Relaxed structures from a DFT study of Re on Cd's site in CdTe (F-43m)

They can include metastable forms and reference structures, such as a clean host or a free molecule. Learned potentials proposed many of the starting structures, and made any amorphous part.

A periodic cell (Cd26ReTe27, charge -1, net moment 2 μB), relaxed in HSE06:
54
Lattice="9.7754 0 -9.7754 0 9.7754 -9.7754 9.7754 9.7754 0" pbc="T T T"
Cd 13.004 13.02 -19.493
Cd 16.341 16.319 -19.526
Te 18.104 17.986 -18.095
Te 11.31 11.301 -18.005
Te 14.665 14.68 -17.919
Cd 16.396 19.502 -16.388
Cd 13.008 9.819 -16.311
Cd 9.828 13.025 -16.315
Cd 16.285 13.056 -16.282
Cd 13.064 16.329 -16.268
Cd 19.531 16.318 -16.329
Te 11.409 8.132 -14.674
Te 8.156 11.395 -14.684
Te 14.664 11.406 -14.661
Te 11.415 14.68 -14.665
Te 17.913 14.683 -14.663
Te 14.663 18.01 -14.663
Cd 16.265 16.329 -13.054
Cd 13.032 6.524 -13.025
Cd 9.784 9.777 -13.045
Cd 16.319 9.81 -13.012
Cd 6.508 13.008 -13.039
Cd 19.501 13.026 -13.009
Cd 13.045 13.056 -13.038
Cd 9.801 16.314 -12.994
Cd 12.933 19.502 -12.934
Te 11.407 4.866 -11.406
Te 8.146 8.143 -11.402
Te 14.678 8.133 -11.406
Te 4.859 11.394 -11.394
Te 11.409 11.402 -11.409
Te 8.134 14.637 -11.419
Te 14.661 14.682 -11.404
Te 18.01 11.302 -11.328
Te 11.22 17.988 -11.23
Re 9.77 0.039 -9.778
Cd 9.777 6.504 -9.774
Cd 6.503 9.778 -9.767
Cd 13.047 9.778 -9.781
Cd 16.324 13.019 -9.829
Cd 9.777 13.05 -9.772
Cd 12.988 16.325 -9.795
Te 14.689 11.393 -8.157
Te 8.143 4.866 -8.145
Te 4.872 8.137 -8.14
Te 11.403 8.142 -8.147
Te 8.14 11.401 -8.141
Te 11.419 14.638 -8.131
Cd 3.272 3.233 -6.507
Cd 6.521 6.524 -6.523
Cd 9.769 9.777 -6.503
Te 4.888 4.878 -4.886
Te 8.143 8.129 -4.877
Te 11.394 11.395 -4.866

A periodic cell (Cd26ReTe27, charge -1, net moment 4 μB), relaxed in HSE06:
54
Lattice="9.7754 0 -9.7754 0 9.7754 -9.7754 9.7754 9.7754 0" pbc="T T T"
Cd 12.997 13.01 -19.493
Cd 16.335 16.319 -19.519
Te 11.316 11.342 -17.976
Te 18.02 17.954 -18.002
Te 14.658 14.669 -17.927
Cd 16.362 19.507 -16.353
Cd 12.998 9.83 -16.325
Cd 9.811 13.031 -16.308
Cd 16.28 13.053 -16.284
Cd 13.056 16.32 -16.277
Cd 19.541 16.311 -16.315
Te 11.413 8.139 -14.676
Te 8.153 11.399 -14.68
Te 14.662 11.397 -14.663
Te 11.409 14.673 -14.663
Te 17.917 14.675 -14.663
Te 14.663 17.967 -14.662
Cd 6.498 6.545 -13.044
Cd 13.034 6.526 -13.025
Cd 9.782 9.78 -13.047
Cd 16.328 9.825 -13.001
Cd 6.513 13.011 -13.035
Cd 19.519 13.033 -13.017
Cd 13.049 13.053 -13.037
Cd 9.792 16.311 -13.007
Cd 12.967 19.508 -12.97
Te 11.41 4.874 -11.404
Te 8.147 8.148 -11.401
Te 14.683 8.137 -11.408
Te 18.006 11.344 -11.356
Te 4.863 11.399 -11.398
Te 11.412 11.401 -11.409
Te 8.14 14.648 -11.411
Te 14.666 14.671 -11.397
Te 11.305 17.959 -11.323
Re 9.769 0.007 -9.776
Cd 9.776 6.509 -9.773
Cd 6.496 9.781 -9.768
Cd 13.055 9.78 -9.778
Cd 9.777 13.045 -9.773
Cd 16.331 13.01 -9.829
Cd 12.993 16.323 -9.803
Te 14.687 11.399 -8.153
Te 8.14 4.874 -8.146
Te 4.867 8.138 -8.14
Te 11.403 8.147 -8.148
Te 8.137 11.4 -8.14
Te 11.411 14.648 -8.139
Cd 6.52 6.526 -6.522
Cd 9.77 9.779 -6.5
Cd 13.042 13.011 -6.511
Te 4.888 4.876 -4.887
Te 8.138 8.137 -4.874
Te 11.397 11.399 -4.871

A periodic cell (Cd26ReTe27, net moment 1 μB), relaxed in HSE06 with forces of up to 0.13 eV/Å left:
54
Lattice="9.7754 0 -9.7754 0 9.7754 -9.7754 9.7754 9.7754 0" pbc="T T T"
Te 18.069 18.063 -18.077
Te 11.376 11.257 -17.941
Te 14.67 14.674 -17.934
Cd 9.775 6.574 -16.325
Cd 9.789 13.009 -16.293
Cd 16.305 13.062 -16.297
Cd 13.043 16.301 -16.284
Cd 16.333 19.544 -16.334
Te 8.143 11.393 -14.659
Te 14.666 11.439 -14.66
Te 11.396 14.674 -14.655
Te 17.94 14.673 -14.665
Te 14.664 17.944 -14.661
Te 11.408 8.134 -14.642
Cd 13.019 6.489 -13.019
Cd 9.777 9.785 -13.024
Cd 13.031 13.063 -13.02
Cd 16.287 16.298 -13.038
Cd 12.993 19.544 -12.991
Te 11.388 4.846 -11.391
Te 8.147 8.136 -11.404
Te 14.64 8.13 -11.411
Te 17.959 11.229 -11.372
Te 4.888 11.393 -11.402
Te 11.404 11.406 -11.403
Te 8.144 14.66 -11.407
Te 14.661 14.674 -11.383
Te 11.247 18.062 -11.259
Re 9.782 0.101 -9.77
Cd 9.777 6.518 -9.774
Cd 3.222 6.574 -9.775
Cd 16.326 6.568 -9.776
Cd 6.526 9.783 -9.773
Cd 13.028 9.781 -9.775
Cd 3.249 13.004 -9.755
Cd 9.777 13.049 -9.773
Cd 16.313 12.991 -9.795
Te 8.159 4.847 -8.163
Te 4.905 8.135 -8.142
Te 11.404 8.135 -8.147
Te 8.148 11.405 -8.146
Te 14.658 11.393 -8.148
Te 11.405 14.665 -8.144
Cd 3.261 3.268 -6.516
Cd 6.529 6.489 -6.532
Cd 3.303 9.749 -6.469
Cd 9.776 9.781 -6.521
Te 4.885 4.879 -4.887
Te 8.14 8.129 -4.911
Te 11.405 11.394 -4.892
Cd 6.514 3.266 -3.256
Cd 6.476 9.743 -3.3
Cd 9.775 6.566 -3.227
Cd 9.758 12.994 -3.242

A periodic cell (Cd26ReTe27, net moment 5 μB), relaxed in HSE06:
54
Lattice="9.7754 0 -9.7754 0 9.7754 -9.7754 9.7754 9.7754 0" pbc="T T T"
Cd 13.034 13.024 -19.529
Te 17.956 17.959 -17.957
Te 11.386 11.354 -17.937
Te 14.668 14.669 -17.929
Cd 9.779 6.548 -16.302
Cd 9.794 13.025 -16.288
Cd 16.3 13.055 -16.294
Te 11.412 8.138 -14.656
Te 8.15 11.398 -14.66
Te 14.664 11.418 -14.662
Te 11.398 14.669 -14.657
Te 17.933 14.669 -14.665
Te 14.664 17.933 -14.662
Cd 6.517 6.526 -13.033
Cd 13.021 6.495 -13.021
Cd 9.78 9.78 -13.028
Cd 6.519 13.038 -13.028
Cd 19.536 13.02 -13.031
Cd 13.033 13.055 -13.025
Te 11.399 4.854 -11.4
Te 8.15 8.138 -11.399
Te 14.656 8.135 -11.413
Te 17.938 11.35 -11.389
Te 4.888 11.398 -11.398
Te 11.404 11.405 -11.403
Te 8.147 14.67 -11.404
Te 14.661 14.669 -11.392
Te 11.369 17.958 -11.37
Re 9.778 0.031 -9.773
Cd 3.247 6.547 -9.77
Cd 9.776 6.509 -9.774
Cd 16.306 6.546 -9.777
Cd 6.522 9.779 -9.769
Cd 13.031 9.777 -9.779
Cd 9.776 13.049 -9.774
Cd 16.296 13.02 -9.791
Te 8.15 4.854 -8.15
Te 11.4 8.136 -8.15
Te 14.659 11.396 -8.152
Te 4.893 8.138 -8.137
Te 8.147 11.405 -8.146
Te 11.402 14.671 -8.147
Cd 6.527 0.012 -6.525
Cd 3.255 3.263 -6.52
Cd 6.527 6.495 -6.529
Cd 13.038 6.526 -6.513
Cd 3.274 9.774 -6.499
Cd 9.772 9.776 -6.519
Te 4.886 4.874 -4.888
Te 8.138 8.134 -4.895
Te 11.399 11.396 -4.891
Cd 6.503 9.768 -3.272
Cd 3.251 0.012 -3.248
Cd 9.774 6.546 -3.246

A periodic cell (Cd26ReTe27, charge -3), relaxed in HSE06:
54
Lattice="9.7754 0 -9.7754 0 9.7754 -9.7754 9.7754 9.7754 0" pbc="T T T"
Cd 12.979 12.982 -19.444
Cd 16.416 16.337 -19.429
Te 18.176 18.155 -18.179
Te 11.348 11.266 -17.943
Te 14.652 14.672 -17.911
Cd 19.432 16.34 -16.416
Cd 16.418 19.469 -16.406
Cd 13.031 9.783 -16.269
Cd 9.854 12.994 -16.315
Cd 16.276 13.066 -16.268
Cd 13.064 16.314 -16.26
Te 11.377 8.08 -14.678
Te 8.148 11.385 -14.672
Te 14.665 11.42 -14.657
Te 11.42 14.67 -14.664
Te 14.655 18.013 -14.654
Te 17.91 14.681 -14.649
Cd 9.794 9.758 -13.058
Cd 16.258 16.316 -13.054
Cd 12.994 6.506 -12.99
Cd 6.504 12.998 -13.011
Cd 19.442 12.978 -12.989
Cd 13.058 13.059 -13.039
Cd 9.892 16.325 -12.905
Cd 12.889 19.456 -12.898
Te 11.375 4.814 -11.383
Te 8.141 8.144 -11.39
Te 14.682 8.079 -11.377
Te 17.949 11.246 -11.369
Te 4.843 11.376 -11.383
Te 11.416 11.387 -11.409
Te 8.137 14.626 -11.399
Te 14.664 14.682 -11.398
Te 11.117 18.152 -11.135
Cd 16.328 12.974 -9.872
Cd 12.89 16.341 -9.886
Re 9.763 0.281 -9.767
Cd 9.767 6.481 -9.766
Cd 13.068 9.757 -9.787
Cd 9.777 13.036 -9.762
Cd 6.47 9.759 -9.741
Te 8.146 4.817 -8.159
Te 4.845 8.084 -8.159
Te 11.395 8.139 -8.144
Te 8.128 11.385 -8.127
Te 14.685 11.38 -8.149
Te 11.411 14.626 -8.125
Cd 6.534 6.51 -6.545
Cd 9.748 9.755 -6.473
Cd 13.034 12.994 -6.501
Te 4.882 4.869 -4.875
Te 8.165 8.069 -4.861
Te 11.384 11.379 -4.855
Cd 6.503 9.76 -3.272

A periodic cell (Cd26ReTe27, charge -3, net moment 2 μB), relaxed in HSE06 with forces of up to 0.11 eV/Å left:
54
Lattice="9.7754 0 -9.7754 0 9.7754 -9.7754 9.7754 9.7754 0" pbc="T T T"
Cd 13.008 12.986 -19.455
Cd 16.392 16.35 -19.445
Te 18.087 18.1 -18.091
Te 11.318 11.315 -17.982
Te 14.671 14.68 -17.915
Cd 19.447 16.357 -16.394
Cd 16.37 19.463 -16.36
Cd 12.994 9.8 -16.312
Cd 9.847 12.991 -16.292
Cd 16.27 13.053 -16.264
Cd 13.056 16.304 -16.262
Te 11.389 8.095 -14.679
Te 8.137 11.392 -14.663
Te 14.66 11.378 -14.657
Te 17.916 14.688 -14.669
Te 14.658 17.962 -14.653
Te 11.408 14.68 -14.642
Cd 9.785 9.764 -13.059
Cd 13.002 6.497 -13.001
Cd 16.316 9.784 -13.002
Cd 6.52 13.015 -13.003
Cd 13.057 13.049 -13.042
Cd 19.454 12.979 -13.012
Cd 16.265 16.306 -13.046
Cd 9.871 16.344 -12.925
Cd 12.941 19.456 -12.946
Te 11.386 4.819 -11.395
Te 8.145 8.136 -11.387
Te 14.678 8.091 -11.391
Te 4.858 11.387 -11.395
Te 11.413 11.384 -11.407
Te 8.148 14.656 -11.389
Te 14.644 14.688 -11.392
Te 17.986 11.3 -11.327
Te 11.21 18.1 -11.224
Cd 16.303 12.978 -9.859
Cd 12.914 16.357 -9.869
Re 9.767 0.123 -9.764
Cd 9.768 6.473 -9.766
Cd 6.47 9.764 -9.75
Cd 13.068 9.761 -9.779
Cd 9.774 13.033 -9.764
Te 8.138 4.821 -8.147
Te 4.849 8.095 -8.146
Te 11.392 8.131 -8.146
Te 8.129 11.382 -8.128
Te 14.672 11.391 -8.137
Te 11.396 14.659 -8.14
Cd 6.527 6.499 -6.534
Cd 9.756 9.76 -6.472
Cd 13.02 13.014 -6.517
Te 4.881 4.861 -4.876
Te 8.147 8.087 -4.861
Te 11.397 11.39 -4.868

A periodic cell (Cd26ReTe27, charge -2, net moment 1 μB), relaxed in HSE06:
54
Lattice="9.7754 0 -9.7754 0 9.7754 -9.7754 9.7754 9.7754 0" pbc="T T T"
Cd 13.014 12.98 -19.462
Cd 16.372 16.353 -19.48
Te 18.168 18.081 -18.173
Te 11.367 11.262 -17.941
Te 14.663 14.682 -17.921
Cd 19.475 16.354 -16.372
Cd 16.419 19.454 -16.41
Cd 13.05 9.775 -16.26
Cd 9.852 12.982 -16.294
Cd 16.281 13.071 -16.277
Cd 13.066 16.314 -16.26
Te 11.396 8.098 -14.666
Te 8.143 11.372 -14.678
Te 14.657 11.431 -14.66
Te 11.411 14.679 -14.661
Te 17.923 14.681 -14.657
Te 14.667 18.001 -14.658
Cd 16.268 9.778 -13.055
Cd 16.261 16.308 -13.052
Cd 13.004 6.486 -12.999
Cd 9.786 9.765 -13.041
Cd 6.511 12.996 -13.018
Cd 19.465 12.968 -13.011
Cd 13.045 13.07 -13.031
Cd 9.838 16.339 -12.959
Cd 12.908 19.449 -12.911
Te 11.389 4.797 -11.394
Te 8.149 8.123 -11.389
Te 14.667 8.102 -11.4
Te 17.97 11.227 -11.367
Te 4.856 11.365 -11.393
Te 11.404 11.403 -11.403
Te 8.124 14.651 -11.416
Te 14.665 14.678 -11.385
Te 11.142 18.072 -11.166
Cd 16.324 12.958 -9.86
Re 9.789 0.199 -9.763
Cd 9.773 6.459 -9.769
Cd 13.045 9.764 -9.783
Cd 9.771 13.069 -9.768
Cd 12.94 16.352 -9.842
Cd 6.495 9.759 -9.747
Te 8.15 4.794 -8.153
Te 4.869 8.092 -8.138
Te 11.392 8.121 -8.149
Te 8.137 11.4 -8.137
Te 14.685 11.371 -8.145
Te 11.416 14.651 -8.123
Cd 6.538 6.474 -6.539
Cd 9.754 9.758 -6.494
Cd 13.034 13 -6.512
Te 4.882 4.856 -4.878
Te 8.137 8.091 -4.879
Te 11.399 11.369 -4.866

A periodic cell (Cd26ReTe27, charge +1, net moment 2 μB), relaxed in HSE06:
54
Lattice="9.7754 0 -9.7754 0 9.7754 -9.7754 9.7754 9.7754 0" pbc="T T T"
Te 18.078 18.078 -18.068
Te 11.358 11.23 -17.941
Te 14.676 14.676 -17.944
Te 14.667 11.437 -14.659
Te 11.412 14.676 -14.652
Te 17.924 14.675 -14.669
Te 14.663 17.945 -14.662
Te 11.409 8.137 -14.626
Te 8.155 11.391 -14.647
Cd 6.506 6.528 -13.027
Cd 9.78 9.781 -13.003
Cd 13.031 13.052 -13.005
Te 11.389 4.854 -11.378
Te 8.141 8.136 -11.403
Te 14.642 8.135 -11.405
Te 17.974 11.208 -11.38
Te 4.891 11.391 -11.4
Te 11.405 11.406 -11.396
Te 8.154 14.657 -11.407
Te 14.656 14.675 -11.373
Te 11.242 18.077 -11.268
Re 9.78 0.102 -9.771
Cd 9.774 6.535 -9.774
Cd 3.22 6.565 -9.751
Cd 6.53 9.78 -9.773
Cd 13.019 9.779 -9.773
Cd 3.258 13.01 -9.773
Cd 9.774 13.036 -9.773
Cd 16.304 12.996 -9.776
Te 8.161 4.85 -8.173
Te 8.146 11.402 -8.152
Te 14.655 11.391 -8.15
Te 4.901 8.138 -8.146
Te 11.405 8.135 -8.147
Te 11.392 14.662 -8.147
Cd 6.54 0.034 -6.53
Cd 3.258 3.272 -6.518
Cd 9.749 3.274 -6.484
Cd 0.038 6.55 -6.512
Cd 6.517 6.481 -6.538
Cd 13.047 6.532 -6.522
Cd 9.77 9.776 -6.539
Cd 6.53 13.051 -6.537
Cd 3.315 9.725 -6.449
Te 4.885 4.873 -4.888
Te 8.139 8.126 -4.928
Te 11.394 11.391 -4.907
Cd 0.032 3.266 -3.279
Cd 6.515 3.268 -3.258
Cd 9.743 6.543 -3.261
Cd 6.464 9.714 -3.323
Cd 3.237 0.034 -3.245
Cd 3.254 6.484 -3.241
Cd 6.553 6.561 -0.026

A periodic cell (Cd26ReTe27, charge +1), relaxed in HSE06 with forces of up to 0.20 eV/Å left:
54
Lattice="9.7754 0 -9.7754 0 9.7754 -9.7754 9.7754 9.7754 0" pbc="T T T"
Te 11.263 11.262 -18.053
Te 18.047 18.05 -18.038
Te 14.669 14.666 -17.933
Te 14.664 11.424 -14.662
Te 11.408 14.666 -14.659
Te 17.925 14.667 -14.664
Te 14.664 17.942 -14.663
Te 11.414 8.144 -14.635
Te 8.161 11.399 -14.64
Cd 6.513 6.529 -13.027
Cd 9.78 9.778 -13.004
Cd 13.031 13.048 -13.015
Te 11.397 4.869 -11.392
Te 8.145 8.134 -11.401
Te 14.651 8.145 -11.409
Te 4.899 11.398 -11.391
Te 11.408 11.405 -11.4
Te 8.156 14.663 -11.4
Te 14.66 14.666 -11.386
Te 18.06 11.263 -11.277
Te 11.281 18.05 -11.286
Cd 6.525 3.24 -9.765
Cd 9.774 6.527 -9.774
Cd 6.533 9.775 -9.772
Cd 13.017 9.774 -9.776
Cd 3.255 13.021 -9.781
Cd 9.774 13.03 -9.774
Re 9.773 19.538 -9.777
Cd 3.244 6.547 -9.742
Te 8.153 4.867 -8.158
Te 14.65 11.395 -8.16
Te 11.391 14.664 -8.153
Te 4.898 8.146 -8.14
Te 11.403 8.132 -8.149
Te 8.142 11.404 -8.149
Cd 6.526 0.052 -6.517
Cd 3.26 3.272 -6.521
Cd 9.758 3.262 -6.505
Cd 0.037 6.543 -6.509
Cd 6.514 6.486 -6.531
Cd 13.042 6.531 -6.521
Cd 3.265 9.75 -6.502
Cd 9.769 9.774 -6.541
Cd 6.528 13.048 -6.528
Te 4.885 4.874 -4.888
Te 8.135 8.138 -4.915
Te 11.388 11.396 -4.912
Cd 3.252 0.052 -3.256
Cd 0.024 3.26 -3.265
Cd 6.514 3.272 -3.254
Cd 9.744 6.54 -3.262
Cd 6.512 9.744 -3.271
Cd 3.26 6.488 -3.244
Cd 6.533 6.546 -0.03

A periodic cell (Cd26ReTe27, charge -1), relaxed in HSE06:
54
Lattice="9.7754 0 -9.7754 0 9.7754 -9.7754 9.7754 9.7754 0" pbc="T T T"
Cd 13.018 12.962 -19.479
Te 18.13 18.132 -18.155
Te 11.419 11.217 -17.881
Te 14.666 14.692 -17.944
Cd 19.505 16.399 -16.37
Cd 16.379 19.497 -16.379
Cd 9.831 12.973 -16.28
Cd 16.297 13.091 -16.289
Cd 13.05 16.306 -16.267
Te 8.14 11.375 -14.658
Te 14.654 11.463 -14.655
Te 17.95 14.69 -14.66
Te 14.663 17.968 -14.654
Te 11.402 8.108 -14.633
Te 11.38 14.694 -14.64
Cd 12.989 6.448 -12.995
Cd 9.777 9.771 -13.02
Cd 19.47 12.938 -13.003
Cd 6.508 13.012 -13.015
Cd 13.023 13.086 -13.005
Cd 16.268 16.296 -13.039
Cd 12.932 19.484 -12.939
Te 11.371 4.783 -11.379
Te 8.146 8.12 -11.386
Te 14.624 8.109 -11.417
Te 17.932 11.15 -11.39
Te 4.868 11.367 -11.394
Te 11.394 11.409 -11.394
Te 8.127 14.662 -11.409
Te 14.654 14.687 -11.354
Te 11.158 18.128 -11.183
Cd 9.769 6.469 -9.766
Cd 6.512 9.77 -9.754
Cd 13.025 9.767 -9.778
Cd 16.321 12.933 -9.847
Cd 9.764 13.067 -9.765
Cd 12.939 16.394 -9.805
Re 9.799 0.232 -9.742
Cd 16.356 6.614 -9.744
Te 8.157 4.783 -8.163
Te 4.897 8.107 -8.132
Te 11.388 8.119 -8.148
Te 8.136 11.408 -8.137
Te 14.659 11.376 -8.146
Te 11.4 14.669 -8.132
Cd 6.538 6.449 -6.545
Cd 9.76 9.769 -6.51
Cd 13.022 13.02 -6.519
Cd 3.33 9.727 -6.428
Te 4.877 4.853 -4.881
Te 8.122 8.107 -4.913
Te 11.396 11.375 -4.879
Cd 6.441 9.743 -3.323
Cd 9.793 6.61 -3.182

A periodic cell (Cd26ReTe27, net moment 3 μB), relaxed in HSE06:
54
Lattice="9.7754 0 -9.7754 0 9.7754 -9.7754 9.7754 9.7754 0" pbc="T T T"
Te 18.116 17.922 -18.061
Te 11.297 11.348 -17.978
Te 14.665 14.681 -17.917
Cd 16.409 19.51 -16.383
Cd 12.997 9.816 -16.31
Cd 16.278 13.036 -16.294
Cd 13.071 16.345 -16.274
Te 11.414 8.139 -14.661
Te 8.164 11.395 -14.684
Te 14.66 11.397 -14.664
Te 11.443 14.682 -14.656
Te 17.883 14.686 -14.668
Te 14.663 18.019 -14.662
Cd 9.782 3.323 -13.055
Cd 13.06 6.538 -13.026
Cd 6.483 6.57 -13.044
Cd 9.782 9.78 -13.035
Cd 16.326 9.809 -13.019
Cd 13.053 13.036 -13.025
Cd 12.921 19.512 -12.94
Te 11.408 4.906 -11.402
Te 14.701 8.141 -11.399
Te 8.139 8.152 -11.405
Te 4.843 11.389 -11.391
Te 11.417 11.39 -11.407
Te 18.021 11.357 -11.364
Te 8.136 14.597 -11.424
Te 14.658 14.684 -11.403
Te 11.212 17.929 -11.258
Re 9.763 0.032 -9.781
Cd 6.544 3.278 -9.796
Cd 9.777 6.544 -9.773
Cd 6.497 9.778 -9.771
Cd 13.055 9.775 -9.777
Cd 9.776 13.013 -9.775
Cd 6.568 16.283 -9.784
Cd 12.987 16.288 -9.755
Cd 13.009 3.277 -9.749
Te 14.707 11.386 -8.161
Te 8.145 4.904 -8.147
Te 4.853 8.144 -8.147
Te 11.412 8.151 -8.143
Te 8.132 11.391 -8.143
Te 11.413 14.596 -8.126
Cd 3.29 3.213 -6.498
Cd 9.778 3.316 -6.497
Cd 0.043 6.486 -6.5
Cd 6.496 6.534 -6.519
Cd 9.768 9.777 -6.514
Te 4.886 4.874 -4.887
Te 8.137 8.134 -4.888
Te 11.385 11.393 -4.869
Cd 6.488 3.216 -3.276
Cd 9.742 6.486 -3.266

A periodic cell (Cd26ReTe27, net moment 5 μB), relaxed in HSE06:
54
Lattice="9.7754 0 -9.7754 0 9.7754 -9.7754 9.7754 9.7754 0" pbc="T T T"
Te 11.345 11.381 -17.963
Te 17.981 17.91 -17.958
Te 14.662 14.67 -17.922
Cd 6.57 9.769 -16.325
Cd 13.006 9.808 -16.306
Cd 16.285 13.041 -16.292
Te 11.414 8.14 -14.666
Te 8.161 11.399 -14.672
Te 14.661 11.397 -14.664
Te 11.42 14.67 -14.662
Te 17.906 14.673 -14.663
Te 14.663 17.965 -14.661
Cd 9.776 3.295 -13.037
Cd 6.5 6.553 -13.037
Cd 9.784 9.779 -13.035
Cd 16.318 9.805 -13.022
Cd 6.496 13 -13.04
Cd 13.045 13.041 -13.029
Te 11.408 4.904 -11.405
Te 14.696 8.142 -11.404
Te 8.141 8.155 -11.403
Te 4.856 11.394 -11.392
Te 11.418 11.392 -11.407
Te 17.973 11.389 -11.373
Te 8.142 14.621 -11.413
Te 14.661 14.673 -11.401
Te 11.345 17.912 -11.365
Cd 6.535 3.278 -9.786
Cd 13.016 3.276 -9.759
Cd 9.777 6.541 -9.773
Cd 6.497 9.777 -9.769
Cd 13.055 9.775 -9.778
Re 19.542 9.778 -9.781
Cd 9.776 13.017 -9.774
Cd 6.544 16.283 -9.784
Cd 13.009 16.286 -9.758
Te 14.695 11.392 -8.159
Te 8.144 4.902 -8.144
Te 4.856 8.143 -8.143
Te 11.41 8.153 -8.145
Te 8.132 11.392 -8.142
Te 11.409 14.62 -8.137
Cd 9.781 3.291 -6.513
Cd 0.029 6.501 -6.509
Cd 6.499 6.533 -6.518
Cd 13.054 6.552 -6.507
Cd 9.767 9.777 -6.512
Cd 13.058 12.997 -6.508
Te 4.887 4.871 -4.888
Te 8.137 8.138 -4.882
Te 11.389 11.398 -4.879
Cd 3.281 6.535 -3.252
Cd 9.754 6.501 -3.261
Cd 12.983 9.77 -3.221

A periodic cell (Cd26ReTe27, charge +3, net moment 2 μB), relaxed in DD-RSH-CAM:
54
Lattice="9.7754 0 -9.7754 0 9.7754 -9.7754 9.7754 9.7754 0" pbc="T T T"
Te 11.216 11.238 -18.111
Te 18.05 18.064 -18.048
Te 14.672 14.665 -17.903
Te 14.665 11.434 -14.66
Te 17.904 14.664 -14.672
Te 14.664 17.911 -14.664
Te 11.398 8.156 -14.643
Te 8.168 11.382 -14.636
Te 11.427 14.668 -14.65
Cd 6.528 6.534 -13.022
Cd 9.779 9.768 -12.985
Cd 13.012 13.019 -13.005
Te 11.39 4.91 -11.39
Te 8.14 8.135 -11.409
Te 14.647 8.157 -11.396
Te 4.913 11.384 -11.383
Te 11.402 11.393 -11.403
Te 8.162 14.635 -11.389
Te 14.655 14.664 -11.419
Te 11.283 18.066 -11.273
Te 18.101 11.252 -11.223
Cd 9.775 6.571 -9.775
Cd 6.563 9.769 -9.772
Cd 12.987 9.768 -9.777
Cd 9.774 12.987 -9.775
Re 9.771 19.506 -9.78
Cd 6.445 3.335 -9.668
Cd 3.307 6.472 -9.678
Te 8.16 4.909 -8.161
Te 4.904 8.158 -8.153
Te 14.635 11.382 -8.168
Te 11.385 14.634 -8.164
Te 11.406 8.135 -8.142
Te 8.146 11.392 -8.147
Cd 9.77 9.767 -6.561
Cd 6.458 0.112 -6.457
Cd 3.262 3.27 -6.513
Cd 0.097 6.473 -6.465
Cd 6.5 6.51 -6.5
Cd 13.023 6.538 -6.528
Cd 6.542 13.019 -6.54
Cd 9.665 3.351 -6.429
Cd 3.322 9.695 -6.449
Te 4.886 4.869 -4.889
Te 8.152 8.153 -4.904
Te 11.382 11.381 -4.917
Cd 3.322 0.113 -3.321
Cd 0.11 3.341 -3.336
Cd 6.512 3.269 -3.263
Cd 3.279 6.51 -3.271
Cd 9.686 6.475 -3.302
Cd 6.462 9.698 -3.314
Cd 3.336 3.342 -0.106
Cd 6.473 6.474 -0.091

A periodic cell (Cd26ReTe27, charge +2, net moment 1 μB), relaxed in DD-RSH-CAM with forces of up to 0.18 eV/Å left:
54
Lattice="9.7754 0 -9.7754 0 9.7754 -9.7754 9.7754 9.7754 0" pbc="T T T"
Te 11.235 11.245 -18.096
Te 18.041 18.063 -18.065
Te 14.661 14.656 -17.927
Te 14.664 11.412 -14.661
Te 11.422 14.666 -14.65
Te 17.908 14.662 -14.672
Te 14.664 17.93 -14.664
Te 11.4 8.155 -14.647
Te 8.166 11.388 -14.641
Cd 6.515 6.53 -13.023
Cd 9.779 9.771 -12.995
Cd 13.028 13.023 -13.009
Te 11.395 4.908 -11.395
Te 8.138 8.137 -11.407
Te 14.655 8.155 -11.397
Te 4.903 11.392 -11.393
Te 11.406 11.393 -11.4
Te 8.161 14.643 -11.393
Te 14.664 14.656 -11.395
Te 11.292 18.067 -11.258
Te 18.087 11.252 -11.234
Cd 9.775 6.559 -9.775
Cd 6.541 9.773 -9.776
Cd 13.009 9.773 -9.772
Cd 9.774 13.001 -9.775
Re 9.772 19.51 -9.778
Cd 6.508 3.277 -9.713
Cd 3.272 6.507 -9.715
Te 8.155 4.907 -8.155
Te 4.896 8.155 -8.15
Te 8.142 11.393 -8.15
Te 14.647 11.391 -8.158
Te 11.387 14.642 -8.159
Te 11.408 8.137 -8.144
Cd 9.77 9.77 -6.552
Cd 6.502 0.075 -6.496
Cd 3.258 3.269 -6.513
Cd 9.701 3.316 -6.467
Cd 0.067 6.501 -6.49
Cd 6.502 6.516 -6.505
Cd 13.036 6.534 -6.526
Cd 3.27 9.737 -6.5
Cd 6.525 13.023 -6.537
Te 4.886 4.873 -4.889
Te 8.151 8.153 -4.901
Te 11.384 11.386 -4.912
Cd 3.278 0.075 -3.28
Cd 0.079 3.31 -3.302
Cd 6.517 3.269 -3.262
Cd 3.277 6.517 -3.266
Cd 9.715 6.505 -3.277
Cd 6.51 9.737 -3.27
Cd 3.27 3.28 -0.06
Cd 6.505 6.506 -0.054
